DFT (PBE) run on LaB4 (space group P4/mbm) finished: cell length a = 7.311 Å, unit cell dimension c = 4.183 Å [expt.: a = 7.32, c = 4.181 Å (tetragonal)]
rVV10 run on zircon lutetium vanadate finished: cell length a = 7.090 Å, unit cell dimension c = 6.296 Å [expt.: a = 7.024, c = 6.232 Å (zircon type)]
G0W0@r2SCAN run on jalpaite (Ag₃CuS₂), on the r2SCAN structure finished: calculated direct gap Eg^dir = 0.92 eV [expt.: band gap 1.05 eV (room-temperature tetragonal, powder, 300 K, diffuse reflectance)]
DFT (r2SCAN) run on cubic Gd-In compound GdIn₃ (space group #221) finished: cohesive energy = 3.33 eV per atom